RhIrBaO<sub>6</sub> (#149), -0.5% uniaxial strain along [0001] | HISS+SOC | volume per atom: 15 A^3/atom
AuTa (#63) | HSE06 | computed energy band gap: 0.0 eV
Ga<sub>5</sub>P<sub>4</sub>Sb (#44), +1% biaxial strain in the (100) plane, other dimensions held | r2SCAN (remark: without LO-TO splitting) | highest optical phonon frequency at Γ: 370 cm⁻¹
Al<sub>2</sub>GaBAs<sub>4</sub> (#156) | HSE06 | computed direct gap E<sub>g</sub>,dir: 0.752 eV | directional harmonic mean hole mass ⟨1/m<sub>h</sub>*⟩⁻¹: 0.222 m0
BaCaY$_4$O$_8$ (F$\bar{4}$3m, cubic) | PBEsol | CBM effective mass: 0.45 m0
In<sub>5</sub>P<sub>4</sub>As (#160) | r2SCAN | CBM effective mass: 0.06 m0
Al<sub>4</sub>AuAgCa<sub>6</sub> (#139), on the lattice of Ca6AgAuIn4 | r2SCAN | computed energy band gap: 0.0 eV
iron(II,III) oxide (Fe<sub>3</sub>O<sub>4</sub>) (#227), at 5 GPa | r2SCAN (remark: doubtful; without LO-TO splitting) | highest optical phonon frequency at Γ: 646 cm⁻¹ [measured: Fe3O4 (cubic inverse spinel, Fd-3m) at ambient pressure: highest zone-centre phonon = 668 cm⁻¹ (single crystal, Raman spectroscopy)]
IrTaSi (#216) | BLYP | polycrystalline Poisson's ratio ν (Hill average): 0.324 | longitudinal acoustic velocity (polycrystalline average): 5.003 km/s | shear sound speed (polycrystalline): 2.554 km/s | θ<sub>D</sub>^el: 323.7 K
Tl<sub>2</sub>ICl (#38), +1% biaxial strain in the (001) plane | rVV10 | distance from Tl to its farthest first-shell neighbor: 3.835 Å | out-of-plane strain ε<sub>⊥</sub> for the (001) orientation: -0.475 %
BaTiO3 (R-3) | GW (G0W0 from r²SCAN) | computed energy band gap: 5.5 eV [measured: BaTiO3 (P4mm): band gap = 3.4 eV (bulk)]
tetrafluoroethylene (C<sub>2</sub>F<sub>4</sub>) (#14), at 3 GPa | HSE06+D3 | a-axis length: 4.276 Å | cell length b: 5.767 Å | cell length c: 6.012 Å | D<sub>calc</sub>: 2.546 g cm⁻³ | mean nearest-neighbor separation: 1.314 Å | shortest bond length from F to its first coordination sphere: 1.315 Å